DFT results

compound & space group & system & method & remark & result & expt. \\
\hline
rhombohedral Li3Ga7 & No. 166 & - & r2SCAN & - & formation energy -0.24 eV/atom & - \\
tetragonal Li3BN2 & No. 136 & - & HSE06 & - & formation energy -0.86 eV/atom & formation enthalpy = -534.5 kJ/mol, or -0.9233 eV/atom (high-temperature oxide melt drop solution calorimetry) \\
orthorhombic TiTa3Nb2 & No. 65 & (151) facet & PBEsol & - & surface energy 2.55 J/m2 & - \\
Dy2Ga2Al & Immm & - & r2SCAN & - & formation energy -0.66 eV/atom & - \\
VO2(B) & - & - & r²SCANh & the magnetic order is undecided & magnetic moment 0.33 μB/atom & - \\
CdAlAsSe & R3m & - & DD-RSH-CAM with spin-orbit coupling & - & calculated excess of the least direct gap over the band gap by DD-RSH-CAM 0.00 eV & - \\
cubic Co21Ge2B6 & No. 225 & - & r2SCAN & - & magnetic moment 0.85 μB/atom & saturation moment per atom = 0.406 μB (tau (Cr23C6 type), per Co atom, extrapolated to 0 K and infinite field) \\
cubic PtSnSe & No. 198 & pair: Se Sn & a learned potential, in random cells that it relaxed and DFT didn't & - & ordering energy by a learned potential, in cells that it relaxed and DFT didn't 207 meV per atom & - \\